First-principles data

Q: What does PBE give for FeNi2O4 [Fd-3m] (+0.8% biaxial strain in the (001) plane) (remark: doubtful)?
A: The D(E) averaged from about 0.4 eV below to about 0.4 eV above EF is 0.817 states/eV per atom, the strain energy is 0.312 meV atom⁻¹ and the avg. in-plane stress (+ = tension) is 0.881 GPa.

Q: What does PBE give for Ti2CdN2 [P4mm]?
A: The D(E) averaged from about 0.2 eV below to about 0.2 eV above EF is 0.518 states/eV per atom.

Task: estimate the SCAN result for low cristobalite (silica) (+2.25% shear strain between [001] and [100]).
Answer: calculated minimum direct band gap 6.271 eV
Experimentally, unstrained SiO2 (P42/mnm) has an optical gap of 8.75 eV (single crystal, 290 K, optical absorption threshold).

Q: What does r2SCAN give for NiFe [P-6m2]?
A: The ΔEf is 0.02 eV/atom.

Q: What does LDA give for lead selenide (PbSe) [Cmcm]?
A: The mean atomic volume is 26.6 Å^3/atom.
Experiment gives PbSe (Fm-3m) a volume of 28.71 Å³/atom (diffraction).

Task: estimate the PBE result for Ge6TeS2Se3 [Cm].
Answer: ΔEf -0.17 eV/atom

Q: What does r2SCAN give for Sr2HfPbO6 [Amm2]?
A: The calculated minimum direct band gap is 1.836 eV.

Q: What does LDA give for VRu2IrO8 [Cmm2]?
A: The ΔEf is -1.72 eV/atom.

Task: estimate the PBE+rVV10L result for CuPt-type In0.5Ga0.5As (remark: doubtful: it includes the strain energy of another functional's geometry).
Answer: energy difference ΔE with respect to the Amm2 phase 11.78 meV atom⁻¹

Q: What does PBEsol give for FePtNi2 [Pmma] (+3% biaxial strain in the (100) plane, other dimensions held)?
A: The D(E) averaged from about 0.2 eV below to about 0.2 eV above EF is 0.816 states/eV per atom, the spin polarisation of the electronic states near the Fermi level is -56.64 %, the largest local magnetic moment (spin contribution) is 3.048 μB, the strain energy is 32.53 meV atom⁻¹ and the avg. in-plane stress (+ = tension) is 13.71 GPa.

Q: What does PET-OMat-S (machine-learned potential) give for lanthanum aluminate (LaAlO3) [Imma] (-1% biaxial strain in the (001) plane)?
A: The mean atomic volume is 11.0 Å^3/atom.
Measurements on unstrained LaAlO3 (Pm-3m) find a volume of 11.08 Å³/atom (diffraction).

Q: What does MS2 give for La2FeScO6 [P4/mmm]?
A: The magnetic moment is 0.10 μ_B/atom.

Q: What does GLLB-SC give for a sheet of tungsten disulfide (WS2) (+0.8% uniaxial strain in its plane, at right angles to a shortest lattice vector)?
A: The calculated band-gap energy is 2.37 eV.

Task: estimate the MACE-MPA-0 (machine-learned potential) result for Hf2ZrNb3N6 [P3m1].
Answer: elastic stiffness coefficient c44 149.4 GPa, νH 0.342, longitudinal sound velocity vl (polycrystalline) 6.525 km/s, speed of sound (shear waves, polycrystal) 3.201 km/s and Debye temperature ΘD from the average sound velocity 475.4 K

Task: estimate the LDA result for Ta2NbN3 [Pmc2_1] (remark: doubtful: it includes the strain energy of another functional's geometry).
Answer: ΔEf -1.77 eV/atom

Task: estimate the PBE+D3(BJ) result for 1T-titanium diselenide [P-3m1] (-0.75% biaxial strain in the (0001) plane).
Answer: D(E) averaged from about 0.2 eV below to about 0.2 eV above EF 0.318 states/eV per atom, average Fermi velocity 4.358 10⁵ m/s, strain energy 1.151 meV atom⁻¹ and avg. in-plane stress (+ = tension) -1.018 GPa

Task: estimate the r2SCAN result for GeHf5N8 [I-4] (remark: doubtful: it includes the strain energy of another functional's geometry).
Answer: ΔEf -1.39 eV/atom

Q: What does PBE give for W3MoO12 [Amm2] (+2.4% uniaxial strain along [010], other dimensions held) (remark: doubtful)?
A: The effective mass of electrons is 0.24 m₀.

Task: estimate the r2SCAN result for AlInMnNi [P4/mmm] (+3% biaxial strain in the (001) plane).
Answer: magnetic moment 0.81 μ_B/atom

Q: What does r2SCAN give for dhcp palladium (+3% biaxial strain in the (0001) plane)?
A: The D(E) averaged from about 0.2 eV below to about 0.2 eV above EF is 2.225 states/eV per atom.

Task: estimate the RPBE result for rocksalt niobium carbide (at 1.5 GPa).
Answer: D(E) averaged from about 0.2 eV below to about 0.2 eV above EF 0.374 states/eV per atom and average Fermi velocity 7.972 10⁵ m/s

Task: estimate the MACE-MPA-0 (machine-learned potential) result for tungsten mononitride (WN) [P6_3mc].
Answer: ΔEf -0.16 eV/atom
In experiments on WN (phase not stated), the formation enthalpy is -24 kJ/mol, or -0.124 eV/atom.

Task: estimate the r2SCAN result for BaSn2PAs [P4mm] (at 6 GPa).
Answer: lattice parameter a 4.966 Å, unit cell dimension c 6.052 Å, calculated density 5.348 g/cm^3, nearest-neighbor distance averaged over all atoms 2.679 Å, minimum first-shell distance around Ba 2.907 Å and first-shell Ba bond distance (max.) 3.145 Å

Q: What does PBEsol give for hexagonal tungsten carbide (-3% biaxial strain in the (0001) plane)?
A: The mean atomic volume is 9.8 Å^3/atom.
In experiments on unstrained WC (P-6m2), the volume is 10.38 Å³/atom (300 K, diffraction).